Simulation summary

Within RPBE, cubic K2SnBr6 in Fm-3m (ε_biax = -1.5% in the (110) plane) is found to have an energy relative to the unstrained cell of 1.160 meV/atom and a mean in-plane stress, positive in tension of -0.340 GPa.
InGaAl2O6 in R3 was studied in HSE06@PBE, where its calculated band gap equals 4.48 eV.
AlSc2Ga3N6 in P3m1 was studied in HSEsol, where its calculated smallest direct gap equals 3.075 eV.
Within PBEsol, InGa3P4 in Cm (ε_biax = +2.4% in the (100) plane) is found to have a lattice constant a of 12.87 Å, a lattice constant b of 4.010 Å, a lattice constant c of 6.965 Å, a density of 4.205 g/cm³, a mean distance to the nearest neighbour of 2.387 Å and a shortest distance from P to its first shell of neighbours of 2.352 Å.
Within r2SCAN, Sr3PbV2O9 in P-62c is found to have a largest spin moment on one atom of 0.000 μB.
Within PBEsol, SnO2 in P3221 is found to have a volume of 16.3 Å³/atom. In the lab, SnO2 (P42/mnm) shows a volume of 11.91 Å³/atom (diffraction).
Pb4SSe2Te in Pmm2 (pressurized to 3 GPa) was studied in PBEsol, where its volume equals 27.5 Å³/atom.
A two-dimensional crystal of TiSe2 (in-plane strain: -1.2%, biaxial) was studied in GFN1-xTB (tight binding), where its density of states within about 0.2 eV of the Fermi level equals 0.549 states/eV per atom, its energy relative to the unstrained cell equals 1.321 meV/atom and its mean in-plane stress, positive in tension equals -0.474 N/m.
Al2B2N3P in Cm was studied in PBEsol, where its volume equals 10.7 Å³/atom.
Within PBEsol, MoSO4 in Cmmm is found to have a density of states within about 0.2 eV of the Fermi level of 0.415 states/eV per atom.
A two-dimensional crystal of NiClI (in-plane strain: +1%, biaxial) was studied in PBEsol, where its largest spin moment on one atom equals 1.334 μB, its energy relative to the unstrained cell equals 0.840 meV/atom and its mean in-plane stress, positive in tension equals 0.532 N/m.
Within PBE0@PBE, Ga2AlP3 in C222 (-3% biaxial strain in the (010) plane) is found to have a calculated smallest direct gap of 2.693 eV.
Within PET-OMat-S (machine-learned potential), WPt6Al6 in Cm is found to have a lowest optical phonon at the zone centre (negative if imaginary) of 65.26 cm⁻¹.
A sheet of Ga2SeS was studied in PBEsol, where its mean distance to the nearest neighbour equals 2.396 Å, its height between the outermost atoms equals 3.103 Å, its lattice constant a equals 3.685 Å, its lattice constant b equals 9.795 Å and its mean distance from the Ga site to its 4 nearest neighbours equals 2.429 Å.
MgRh6P4 in P-6m2 (ε_biax = -1% in the (0001) plane) was studied in r2SCAN, where its volume equals 13.6 Å³/atom. Experimentally, unstrained MgRh6P4 (P-6m2) has a volume of 13.69 Å³/atom (diffraction).
CrF3 in R-3c (ε_biax = +2.4% in the (0001) plane) was studied in PBEsol, where its net magnetic moment equals 0.75 μB/atom.
Within PBEsol, rock-salt PbSe (ε_biax = +0.8% in the (110) plane) is found to have a volume of 28.6 Å³/atom. Measurements on unstrained PbSe (Fm-3m) find a volume of 28.45 Å³/atom (120 K, diffraction).
Within PBEsol, NiGeSTe in R3m is found to have a density of 6.709 g/cm³, a mean distance to the nearest neighbour of 2.505 Å, a lattice constant a of 3.681 Å, a lattice constant c of 18.41 Å and a mean distance from the Ni site to its 3 nearest neighbours of 2.414 Å.
Within HSE06@PBE, ZnSnO3 in C2/m is found to have a calculated band gap of 3.22 eV. Experimentally, ZnSnO3 (phase not stated) has a band gap of 3.5 eV (1e+20 carriers per cm³).
Within PBE, Zn3P2O8 in C2/c (-1.2% uniaxial strain along [001]) is found to have an energy relative to the unstrained cell of 0.347 meV/atom and a uniaxial stress, positive in tension of -0.437 GPa.
NbReGe2Si2 in Cm was studied in MACE-MPA-0 (machine-learned potential), where its formation energy equals -0.25 eV/atom.
Within PBE+D3(BJ), 3R-AgInO2 (ε_biax = +1% in the (0001) plane) is found to have a volume of 15.2 Å³/atom. As measured, unstrained AgInO2 (R-3m) has a volume of 14.63 Å³/atom (diffraction).
In in P63/mmc was studied in PBEsol (remark: doubtful), where its density of states within about 0.2 eV of the Fermi level equals 0.445 states/eV per atom and its mean Fermi velocity equals 12.13 10⁵ m/s.
WAlN2 in P3m1 was studied in PET-MAD-S 1.6 (machine-learned potential), where its lowest optical phonon at the zone centre (negative if imaginary) equals 126.8 cm⁻¹.
InGaNAs in R3m (strained +2.25% in shear between [0001] and [1-100]) was studied in r2SCAN+rVV10, where its calculated band gap equals 0.00 eV.
L10 NiCu in P4/mmm (ε_biax = +1.5% in the (100) plane) was studied in PBE, where its lowest optical phonon at the zone centre (negative if imaginary) equals 178.6 cm⁻¹.
Within PBE0, MgCdZn2S4 in Pm is found to have a calculated smallest direct gap of 3.698 eV.
PbZrO3 in Pnma was studied in PBEsol, where its calculated smallest direct gap equals 2.637 eV.
BaSrZr2O6 in P4/mmm was studied in LAK, where its volume equals 14.9 Å³/atom.
KBiTe2 in R-3m (on the lattice of TlBiTe2) was studied in PBE, where its mean distance to the nearest neighbour equals 3.242 Å and its mean distance from the K site to its 6 nearest neighbours equals 3.478 Å.
Ca2ScTaO6 in Pmm2 was studied in LDA, where its calculated band gap equals 2.80 eV.
Rb2PtC2 in P-3m1 was studied in LAK, where its volume equals 26.8 Å³/atom. Experiment gives it a volume of 26.08 Å³/atom (diffraction).